DFT results

We ran SevenNet-l3i5 (machine-learned potential) on Pb2HfTiO6 [Amm2, orthorhombic] and found that its bulk modulus B is 113 GPa.
When ordered Sn0.625Si0.375 [P-43m, cubic] is calculated with GGA-PBE, the bulk modulus B is 49 GPa.
We ran PBE+D3 on zinc-blende ZnSe [F-43m, cubic] and found that its bulk modulus B is 64 GPa. Measurements on it find a bulk modulus of 59 GPa (polycrystal, 298 K).
When HfZr2VN4 [C2/m, monoclinic] is calculated with PET-OMat-S (machine-learned potential), the bulk modulus B is 238 GPa.
We ran r²SCAN on YSc2In2N5 [Imm2, orthorhombic] and found that its bulk modulus B is 190 GPa.
We ran SevenNet-l3i5 (machine-learned potential) on MnNiBi2 [P-3m1, trigonal] and found that its bulk modulus B is 76 GPa.
When LaGeNO2 [Pmma] is calculated with MACE-MPA-0 (machine-learned potential), the bulk modulus B is 165 GPa.
When Be3CoO4 [I-42m, tetragonal] is calculated with GGA-PBE, the bulk modulus B is 186 GPa.
When Ga2SeS [P-6m2] is calculated with PBE+D3, the bulk modulus B is 36 GPa.
We ran MACE-MPA-0+D3(BJ) (machine-learned potential) on CuNbO3 [R-3, rhombohedral] and found that its bulk modulus B is 129 GPa.
We ran MACE-MPA-0 (machine-learned potential) on Cs3BrI2 [P4/mmm, tetragonal] and found that its bulk modulus B is 10 GPa.
We ran GGA-PBEsol on MgZnO2 [P-4m2] and found that its bulk modulus B is 133 GPa.
When InScO3 [R32, rhombohedral] is calculated with SevenNet-l3i5 (machine-learned potential), the bulk modulus B is 163 GPa.
When zinc-blende CuO is calculated with r²SCAN, the bulk modulus B is 159 GPa.
We ran PET-OMat-S (machine-learned potential) on RbYV2O6 [P4/mmm, tetragonal] and found that its bulk modulus B is 166 GPa.
We ran Stillinger-Weber (force field) on HgZnSTe [P3m1, trigonal] and found that its bulk modulus B is 75 GPa.
When ZnHgS2 [P4/mmm] is calculated with PET-MAD-S 1.6 (machine-learned potential), the bulk modulus B is 83 GPa.
When SnGe11 [P3m1] is calculated with PET-MAD-S 1.6 (machine-learned potential), the bulk modulus B is 57 GPa.
When AlBNAs [P-6m2, hexagonal] is calculated with PET-MAD-S 1.6+D3(BJ) (machine-learned potential), the bulk modulus B is 75 GPa.
When bcc Cs is calculated with PET-MAD-S 1.6 (machine-learned potential), the bulk modulus B is 2 GPa. Experiment gives it a bulk modulus of 2 GPa (300 K).
We ran GGA-PBE on wurtzite InN [P63mc] and found that its bulk modulus B is 124 GPa. As measured, InN (P63mc) has a bulk modulus of 125 GPa (wurtzite, X-ray diffraction).
We ran LDA on 1T-SnSe2 [P-3m1] and found that its bulk modulus B is 47 GPa.
When cubic CsGeI3 [Pm-3m] is calculated with AM05, the bulk modulus B is 19 GPa.
When cubic CaTiO3 [Pm-3m, cubic] is calculated with PET-MAD-S 1.6+D3(BJ) (machine-learned potential), the bulk modulus B is 193 GPa. In the lab, CaTiO3 (perovskite, Pnma) shows a bulk modulus of 177 GPa (adiabatic aggregate value).
When TiSnSe4 [P3m1, trigonal] is calculated with PBE+D3(BJ), the bulk modulus B is 35 GPa.
When Ge [I4/mmm, tetragonal] is calculated with GGA-PBE, the bulk modulus B is 45 GPa. As measured, Ge (4-coordinated, Fd-3m) has a bulk modulus of 75 GPa.
We ran MACE-MPA-0 (machine-learned potential) on Pb2ZrHfO6 [R3m, rhombohedral] and found that its bulk modulus B is 126 GPa.
We ran r2SCAN+rVV10 on HfSnSe4 [P-3m1, trigonal] and found that its bulk modulus B is 33 GPa.
We ran WC on B1 LaTe and found that its bulk modulus B is 63 GPa. In experiments on it, the bulk modulus is 60.6 GPa.
We ran SevenNet-l3i5 (machine-learned potential) on YP [Fm-3m, cubic] and found that its bulk modulus B is 94 GPa.
We ran PBE+D4 on antifluorite Li2O and found that its bulk modulus B is 82 GPa. In the lab, it shows a bulk modulus of 82 GPa (300 K, from elastic constants by inelastic neutron scattering).
We ran GGA-PBEsol on antiperovskite Ca3SnO [Pm-3m, cubic] and found that its bulk modulus B is 60 GPa.